Computed values

We ran r2SCAN meta-GGA on Cu2LaSr2Si2S (R-3m, No. 166) and found that its volume per atom is 23.4 Å3/atom.

When Al2BeTe4 (Amm2, No. 38) is calculated with r²SCAN+rVV10, the volume per atom is 29.5 Å3/atom.

When Mg2VP3N8 (R3) is calculated with r2SCAN meta-GGA, the volume per atom is 11.4 Å3/atom.

We ran r2SCAN meta-GGA on AlGe3O8 (Immm, No. 71) and found that its volume per atom is 9.3 Å3/atom.

When Lu3AsSeS (Imm2) is calculated with r2SCAN meta-GGA, the volume per atom is 21.4 Å3/atom.

When Al4MoW3B4 (Imm2, No. 44) is calculated with r2SCAN meta-GGA, the volume per atom is 11.5 Å3/atom.

We ran r2SCAN meta-GGA on HfCeAsO6 (P312, No. 149) and found that its volume per atom is 13.2 Å3/atom.

When ZnF2 (Pbcn) is calculated with HSE06 hybrid DFT, the volume per atom is 11.6 Å3/atom. As measured, ZnF2 (P42/mnm) has a volume of 11.56 Å³/atom (293 K, diffraction).